First-principles data

With MVS, we obtain for Pb_Mg (next to 12 Mg) in Mg₁₄YMn [P6̄m2] (site fraction 1/42) an electronic density of states near the Fermi level (within about 0.4 eV) of 0.428 states/eV per atom, a degree of spin polarisation around E_F of -10.53 %, a M_tot per cell of 14.45 μ_B and a largest single-site spin moment (m_max) of 4.265 μ_B.
Calculations on Ag_Ni in YRh₂NiB [P2/m] (site fraction 1/6) with optB88-vdW (remark: doubtful: it includes the strain energy of another functional's geometry) yield a substitution energy E_sub of 1.30 eV.
With DFT (PBEsol), we obtain for a neutral Pd vacancy (next to 4 Mg and 8 Pd) in MgNbPd6 [P4/mmm] (32-atom cell) an electronic density of states near the Fermi level (within about 0.4 eV) of 0.508 states/eV per atom.
Calculations on neutral Ga_Al in Ga₃AlNP₃ [P3m1] (32-atom supercell, elemental reference states) with r2SCAN meta-GGA yield a defect formation enthalpy ΔH_f of 0.44 eV.
With DFT (PBEsol), we obtain for a Pt₄Au₅(110) slab [I4/mmm] (6.0 Å thick film) a calculated energy gap of 0.00 eV.
Calculations on As_Sn in RhSn₂ [I4/mcm] (site fraction 1/16) with r2SCAN meta-GGA yield a substitution energy E_sub of 0.46 eV.
Calculations on an YCu₄(001) slab [I4/mmm] (4.4 Å thick film) with DFT-LDA (remark: doubtful: it includes the strain energy of another functional's geometry) yield a γ_surf of 1.39 J m-2.
With HSE06+D3, we obtain for LiH₄PCO₃ [P2₁/c] a calculated energy gap of 7.64 eV.
Calculations on Zn_In in La₄InTe₃ [I4/mmm] (site fraction 1/4) with HISS yield an electronic density of states near the Fermi level (within about 0.4 eV) of 0.356 states/eV per atom.
With r2SCAN meta-GGA, we obtain for Re substituting for Ru in layered perovskite Sr2RuO4 [I4/mmm] (1 in 5) (remark: doubtful: the cells may be in different spin or electronic states, so their differences needn't come from the stated change) an electronic density of states near the Fermi level (within about 0.4 eV) of 0.202 states/eV per atom and a M_tot per cell of 5 μ_B.
Calculations on a sheet of InGaSTe [P-3m1] (3 layers) with r2SCAN+rVV10 (remark: doubtful) yield an EA of 4.98 eV.
Calculations on the (11-20) surface of RhTeS2 [R-3m] (5.3 Å film) with HSE06 hybrid DFT (remark: doubtful: it includes the strain energy of another functional's geometry) yield a γ_surf of 0.70 J m-2.
Experiment gives MgMoO4 (C2/m) an optical gap of 4.97 eV (the energy at which the edge's Urbach tails converge, from 100 to 500 K, by optical absorption, on a single crystal). With HSE06 hybrid DFT, we obtain for Pb_Mo in wolframite-type magnesium molybdate [P2/c] (site fraction 1/4) (remark: doubtful) a calculated maximum bandgap in the neighbourhood of the Fermi energy of 2.069 eV.
Calculations on Co4BC [Fdd2] with r2SCAN meta-GGA (remark: doubtful: the cell's symmetry or starting geometry may have kept it from a lower structure) yield a ΔE_f of 0.17 eV per atom.
Calculations on the (110) surface of HfFeRhAl [F-43m] (6.5 Å film) with HSE06 hybrid DFT yield a calculated energy gap of 0.00 eV.
With r2SCAN meta-GGA, we obtain for a Cd₃HgO₄(110) slab [Pmn2₁] (9.6 Å thick film) a γ_surf of 0.79 J m-2.
Calculations on a Ta₅NbMo₆(001) slab [Immm] (6.8 Å thick film) with DFT (PBEsol) yield an electronic density of states near the Fermi level (within about 0.2 eV) of 1.083 states/eV per atom.
With r2SCAN+D3(BJ), we obtain for Sn_In in Mg₂TiRh₄In [P4/mmm] (site fraction 1/4) a substitution energy E_sub of -0.43 eV.
With r2SCAN meta-GGA, we obtain for neutral Scᵢ in ScZr₄Se₈ [R3̄m] (26-atom supercell, elemental reference states) a defect formation enthalpy ΔH_f of -1.66 eV.
Calculations on a Hf₂NbC₃(101̄0) slab [P3̄m1] (11.1 Å thick film) with DFT (PBEsol) yield an E_vac − E_F of 3.74 eV.
Calculations on an YPdAs₂(101) slab [P4/nmm] (11.1 Å thick film) with BLYP (remark: doubtful: it includes the strain energy of another functional's geometry) yield a γ_surf of 0.55 J m-2.
Calculations on Si_Bi in Ca₄BiTe₂I [I4/mmm] (site fraction 1/4) with DFT (PBEsol) (remark: doubtful) yield a substitution energy E_sub of 2.02 eV.
With vdW-DF-cx, we obtain for neutral Nᵢ in Mg₃Ir₂PtIn₃ [P6̄2m] (27 atoms per supercell) an electronic density of states near the Fermi level (within about 0.4 eV) of 0.421 states/eV per atom.
Calculations on an YPtGa₄(110) slab [Cmcm] (8.1 Å thick film) with DFT (PBEsol) yield an electronic density of states near the Fermi level (within about 0.2 eV) of 0.475 states/eV per atom.